First-principles data

Q: What does DFT-HSE06 give for TiAg2 (space group P6/mmm)?
A: The elastic-constant Debye temperature T_D is 278.0 K.

Task: estimate the DFT-PBEsol result for Ba4LiZn (space group P4/mmm).
Answer: volume 42.6 Å3/atom

Task: estimate the DFT (LDA) result for MoNb (space group Fd3̄m, cubic) (on the lattice of TaNb).
Answer: electronic density of states near the Fermi level (within about 0.2 eV) 0.720 states/eV per atom

Q: What does DFT-r2SCAN give for CdFe₂SiP (space group I4mm, tetragonal)?
A: The lattice constant a is 3.882 Å, the c is 8.982 Å, the density is 6.948 g cm⁻³ and the mean nearest-neighbour (NN) spacing is 2.359 Å.

Q: What does DFT-HSE06 give for LaNiGa₃ (space group I4mm, tetragonal)?
A: The volume is 18.8 Å3/atom.

Task: estimate the DFT-r2SCAN result for Na₂HOCl (space group P2₁/m, monoclinic).
Answer: density 2.171 g cm⁻³, mean nearest-neighbour (NN) spacing 1.855 Å, b-axis lattice constant 3.634 Å, c 7.267 Å and average distance from Na to its 4 nearest neighbors 2.434 Å

Task: estimate the DFT-r2SCAN result for Ba2ZrPbO6 (space group I4/m).
Answer: volume 15.3 Å3/atom

Q: What does SOGGA give for MgAl₂Se₄ (space group I4̄, tetragonal) (remark: without LO-TO splitting)?
A: The highest optical phonon frequency at Γ is 374 cm⁻¹.

Q: What does r²SCAN+D3(BJ) give for Al₂BP₂As (space group I4̄m2, tetragonal) (+2% uniaxial strain along [100], other dimensions held)?
A: The calculated minimum direct band gap is 0.982 eV.

Task: estimate the PET-OMat-S (machine-learned potential) result for Ba₂CrSbO₆ (space group Fm3̄m, cubic) (+1.5% biaxial strain in the (111) plane).
Answer: volume 14.0 Å3/atom

Q: What does DFT-HSE06 give for SrCuGe3 (space group I4mm) (on the lattice of SrPtGe3)?
A: The electronic density of states near the Fermi level (within about 0.2 eV) is 0.201 states/eV per atom.

Task: estimate the DFT (LDA) result for CsHSe (space group P2₁/m, monoclinic).
Answer: wavenumber of the lowest-lying optical phonon at the Brillouin zone centre (negative if imaginary) -180.8 cm⁻¹

In the lab, unstrained AlN (P63mc) shows a thermal conductivity of 260 W/(m K) (substrate ceramic) and a thermal conductivity of 285 W/(m K) (295 K). In the lab, unstrained AlN (wurtzite, P63mc) shows a thermal conductivity of 2.85 W/(cm K) (300 K, highest measured value).
Q: What does PET-OMat-S+D3(BJ) (machine-learned potential) give for wurtzite AlN (space group P63mc) (-1.2% biaxial strain in the (10-10) plane)?
A: The κ_l,avg (300 K) is 342.9 W/(m K), the in-plane (⊥ c) lattice thermal conductivity at room temperature is 351.3 W/(m K), the phonon thermal conductivity along the c-axis at room temperature is 326.1 W/(m K) and the κ_l,avg (300 K, no isotope scattering) is 343.4 W/(m K).

Q: What does DFT-HSE06 give for ordered Li₃As₀.₅P₀.₅ (space group P6̄m2, hexagonal)?
A: The calculated electronic band gap is 1.22 eV.

Task: estimate the r²SCAN+SOC result for Ba₂La₄SO₇ (space group R3m, rhombohedral).
Answer: calculated electronic band gap 3.87 eV

Task: estimate the PET-OMat-S (machine-learned potential) result for Ruddlesden-Popper Sr₃Fe₂O₆ (remark: not the ground state).
Answer: volume 14.4 Å3/atom